Calculated properties

When Ta3W3N4 (space group P4mm) (+0.5% uniaxial strain along [110]) is calculated with PBEsol, the volume per atom is 12 Å3/atom. When Pb4GeSeTe4 (space group R3m) is calculated with MACE-MPA-0 (machine-learned potential), the volume per atom is 33 Å3/atom. When SrBeO2 (space group Cmcm) is calculated with r²SCAN, the volume per atom is 11 Å3/atom. We ran revPBE+D3(BJ) on hcp Ag (space group P63/mmc) (-2% biaxial strain in the (0001) plane) and found that its volume per atom is 16 Å3/atom. Experiment gives unstrained Ag (P63/mmc) a volume of 17.81 Å³/atom (diffraction). When Al2BP3 (space group I-4m2) is calculated with PET-OMAD-S (machine-learned potential), the volume per atom is 17 Å3/atom. When zinc-blende AgI is calculated with LDA, the volume per atom is 32 Å3/atom. Experimentally, it has a volume of 34.31 Å³/atom (diffraction). When Mg3ZnO4 (space group Pm-3m) (+2% biaxial strain in the (001) plane) is calculated with LDA, the volume per atom is 10 Å3/atom. We ran CHGNet 0.3.0 (machine-learned potential) on MgZn4S5 (space group R3m) (-2.4% uniaxial strain along [11-20]) and found that its volume per atom is 21 Å3/atom.